DFT results

Ga10NiCe2 (I4/mmm), (101) facet / DFT-r2SCAN / surface energy: 0.99 J/m²
MnNiCuO4 (P4122) / r2SCAN+U / largest atomic moment: 2.66 μB / magnetisation: 0.66 T / lead of parallel spins over the best other order: 4 meV per magnetic atom
SnLiSe2 (R-3m) / DFT-HSE06 / net magnetic moment: 0.00 μB per atom
TaRuO4 (I41md), element: Ru / PBEsol+U+V / mean U by linear response: 5.90 eV / mean V to the ligands by linear response: 1.26 eV / d share of the valence-band top by PBEsol+U+V: 39 %
Ga3Au2Mg3 (Cmcm) / DFT-r2SCAN / formation energy: -0.36 eV per atom
TiLaGe3 (P63/mmc), (11-20) facet / DFT-r2SCAN / surface energy: 1.23 J/m²
GaCu2Ba (R-3m), (11-26) facet / r2SCAN+rVV10 / surface energy: 0.99 J/m²
Ag3SbS3 (P212121) / DFT-r2SCAN / bulk modulus: 30 GPa
NiV (I41/amd), (111) facet / DFT-r2SCAN / surface energy: 2.62 J/m²
NbScCN (R3m) / DFT-r2SCAN / net magnetic moment: 0.00 μB per atom
OsGe (P213) / DFT-HSE06 / calculated least direct gap: 0.99 eV / calculated band gap with spin-orbit coupling: 0.54 eV
CaSrGe (Pnma), (001) facet / DFT-r2SCAN (remark: on (001), C next to Ca and Sr, H to Ca, Ge and Sr) / barrier to splitting adsorbed CH4 in r2SCAN: 1.01 eV / barrier to splitting gaseous CH4 in r2SCAN: 0.878 eV / transition-state energy for splitting CH4 in r2SCAN: 0.88 eV
chalcopyrite silver gallium sulfide / DFT-r2SCAN / electronic permittivity by r2SCAN: 6.24 [experiment: electronic permittivity = 5.7 (optical reflectivity)]
As2Te2S (R-3m) / the single-layer tool (HSE06, on r2SCAN+rVV10's structure) / band gap of a free layer in HSE06: 1.38 eV
ordered Mg0.5Cd0.5SiP2 (I-4), C_i / the study of a defect (r2SCAN, against HSE06's band edges) / defect's formation energy in mid-gap, under the growth that favours it: 3.87 eV / interstitial's formation energy in mid-gap, from its element: 3.77 eV
In4MnZnS8 (Cm) / r2SCAN+rVV10 / formation energy: -0.78 eV per atom